First-principles data

formula, symmetry, system, method, remark, magnetic moment [μB per atom], observed
Mn5AgF12, Cmmm, -, r²SCAN, -, 1.3, -
CoAg2Cu, R3m, -, GGA-PBE, -, 0.4, -
Li2MnFeO4, P2, -, LDA+U, -, 0.0, -
MnFe2PtNi8, P4mm, -, vdW-DF-cx, -, 1.2, -
VPt2Se6, C2/m, -, HSE, -, 0.2, -
Fe3CoMnNi, P4mm, +1.2% shear strain between [001] and [110], DFT-LDA, doubtful, 0.5, -
TaVC2, P3m1, -, GGA-PBE, -, 0.1, -
GdB6, Pm-3m, -, DFT-LDA, -, 1.0, -
Cr2Si2O7, C2/m, -, r²SCAN, -, 0.0, -
MnFeNi6, P4/mmm, -, DFT-LDA, -, 1.2, -
post-perovskite CaIrO3, -, at 8 GPa, r²SCAN, doubtful, 0.2, "CaIrO3 (Cmcm) at ambient pressure: saturation moment per atom 0.008 μB (polycrystal, 5 K, SQUID magnetometry)"
FeCdIn8, C222, -, LAK, -, 0.2, -
Li3V3NbO8, C2/m, -3% biaxial strain in the (001) plane, PBE+U, -, 0.2, -
LuNi5, P6/mmm, -, GGA-PBE, -, 0.3, -
Eu4Ag3InAs4, P-6m2, at 1 GPa, RPBE, -, 2.4, -
CoNi2Cu, P2/m, "biaxial ε∥ = -2.4%, (010) plane", GGA-PBE, -, 0.7, -
Co2InFeO5, P6_3/mmc, -, PBE+U, -, 0.0, -
TlVSi2O6, C2/c, -, PBE+U, -, 0.2, -
Nb3MoO8, Cmmm, -, WC, -, 0.2, -
Heusler Cu2CoSn, -, -, LDA (VWN), -, 0.2, -
Gd2SeP, R-3m, "biaxial ε∥ = +0.5%, (0001) plane", GGA-PBE, -, 0.0, -
InFe3O6, R3, -, GGA-PBE, -, 0.5, -
FeCo2Pt, Fm-3m, -, r²SCAN, -, 1.8, -
VSn2S5Se, P3m1, uniaxially strained by -1.6% along [1-100], rev-vdW-DF2, -, 0.1, -